Fe4Zn3, (001) film, about 10 Å thick ({100} on the underlying cubic axes), with Ag for the outermost Zn / DFT-LDA / density of states within about 0.2 eV of the Fermi level 1.065 states/eV per atom / spin polarisation near the Fermi level -23.29 % / largest spin moment on one atom 2.391 μB
CoTaTe2 (P21/c, No. 14) / r2SCAN+D3(BJ) / lattice constant a 8.169 Å / lattice constant b 6.272 Å / lattice constant c 7.716 Å; vs lab value: a = 8.152, b = 6.265, c = 7.795 Å (298 K, powder X-ray diffraction, on the paper's own axes)
β-Ti3Au (Pm-3n), Mn substituting for Ti, 1 in 24 / r2SCAN meta-GGA (remark: doubtful: the cells may be in different spin or electronic states, so their differences needn't come from the stated change) / density of states within about 0.4 eV of the Fermi level 0.828 states/eV per atom
Ti3Pb2O8 (C2/m, No. 12) / r2SCAN+rVV10 / mean electron effective mass 1.42 m_e
ordered PbSe0.5Te0.5 (110) (P2/m, No. 10), thickness t = 7.7 Å / DFT (PBEsol) / ionization energy 4.92 eV
GaZnAgSe3 (P1, No. 1) / DFT (PBEsol) / volume 23.7 Å³/atom
Rb2TeO4 (I4/mmm), neutral H interstitial, 35-atom cell, from the pure elements / MS-B86bl (remark: doubtful: it includes the strain energy of another functional's geometry) / formation energy 0.29 eV
NiCrCaAs2 (I-4m2, No. 119), substitutional copper impurity at the chromium site, substitution level 1/5 / MACE-MPA-0 (machine-learned potential) / substitution energy -0.22 eV
Cu2AgI4 (I-4, No. 82), substitutional bromine impurity at the iodine site, substitution level 1/20 / TM / density of states within about 0.4 eV of the Fermi level 0.790 states/eV per atom
Ge9Si2C (P3m1, No. 156), neutral vacancy on the germanium sublattice (site 7 of 9), 48-site supercell / BEEF-vdW / density of states within about 0.4 eV of the Fermi level 0.127 states/eV per atom
GaCr3N (R-3m, No. 166), substitutional cadmium impurity at the gallium site, substitution level 1/7 / DFT-LDA / density of states within about 0.4 eV of the Fermi level 1.102 states/eV per atom
AuAgTe (C2/m, No. 12) / DFT (PBEsol) / lattice constant a 7.521 Å / lattice constant b 6.658 Å / lattice constant c 5.638 Å / density 10.36 g/cm³ / mean distance to the nearest neighbour 2.683 Å / β of the conventional cell 101.0 °
CoNiAs (P-62m), (10-10) surface, 5.2 Å film / SG4 / density of states within about 0.2 eV of the Fermi level 1.052 states/eV per atom
CaY2Cu (P4/mmm), Au substituting for Cu, 1 in 8 / r2SCAN+SOC / density of states within about 0.4 eV of the Fermi level 1.020 states/eV per atom
AlGa2N3 (Pm, No. 6) / r2SCAN meta-GGA / lattice constant a 5.458 Å / lattice constant b 3.150 Å / lattice constant c 7.718 Å
BeZnSe2 (Pmn21), (110) surface, 10.2 Å film / DFT-LDA / ionization energy 5.61 eV
ordered Ba0.5Sr0.5IrRh2In4 (P2/m, No. 10) / vdW-DF2 (remark: doubtful: it includes the strain energy of another functional's geometry) / formation energy -0.16 eV/atom
TiBa2S3Se (010) (Immm, No. 71), thickness t = 12.2 Å / HISS / calculated smallest direct gap 1.336 eV
zinc molybdate (C2/c, No. 15) / r2SCAN meta-GGA / onset of strong absorption (10 per μm) 3.381 eV / reflectance at 589 nm 19.76 % / refractive index at 589 nm 2.601 / extinction coefficient at 589 nm 0.000 / refractive index at 193 nm 1.958 / extinction coefficient at 193 nm 0.972
ordered InP0.75As0.125Sb0.125 (Pm, No. 6), neutral native indium interstitial, 32-atom supercell, referenced to the pure elements / GAM (remark: doubtful: it includes the strain energy of another functional's geometry) / formation energy 3.77 eV
zirconium monosulfide (P4/nmm, No. 129), substitutional tungsten impurity at the zirconium site, substitution level 1/16 / r2SCAN meta-GGA / density of states within about 0.4 eV of the Fermi level 0.481 states/eV per atom
InAg2BSe4 (I-4, No. 82) / PET-OMat-S (machine-learned potential) / bulk modulus 54 GPa
strontium stannate (Imma, No. 74), substitutional tungsten impurity at the tin site, substitution level 1/6 / r2SCAN+D3(BJ)-ATM / net spin moment of the cell 1.969 μB
LaSrAsSe (R3m, No. 160), substitutional phosphorus impurity at the selenium site, substitution level 1/7 / HSE06 hybrid DFT (remark: doubtful: it includes the strain energy of another functional's geometry) / substitution energy 2.96 eV
Bi2YLa5Te4 (C2, No. 5) / r2SCAN meta-GGA / density 6.907 g/cm³ / mean distance to the nearest neighbour 3.201 Å / lattice constant a 7.967 Å / lattice constant b 13.76 Å / lattice constant c 7.964 Å / β of the conventional cell 109.5 °
NiPtTa4, slab cut parallel to the (101) plane, with a thickness of about 8 Å / HSE06 hybrid DFT / density of states within about 0.2 eV of the Fermi level 0.649 states/eV per atom
Mg2Cd3Se2Te3 (Imm2) / HSE06 hybrid DFT / volume 31.9 Å³/atom
Rh6BSn4 (P63/mmc, No. 194), neutral vacancy on the tin sublattice (site 1 of 3), 44-site supercell / r2SCAN-L / density of states within about 0.4 eV of the Fermi level 0.447 states/eV per atom
IrPTe (Pca21, No. 29) / PET-OMAD-S (machine-learned potential) / volume 18.4 Å³/atom
Hf5CN4 (I4/mmm, No. 139) / DFT (PBEsol) / bulk modulus 277 GPa
CuVO3 (Cm), (010) surface, 11.0 Å film / HSE06 hybrid DFT / ionization energy 5.08 eV
BiAu2Mg (P4/mmm, No. 123), neutral gold antisite on the magnesium site, 32-atom supercell, referenced to the pure elements / DFT (PBEsol) (remark: doubtful) / formation energy 1.41 eV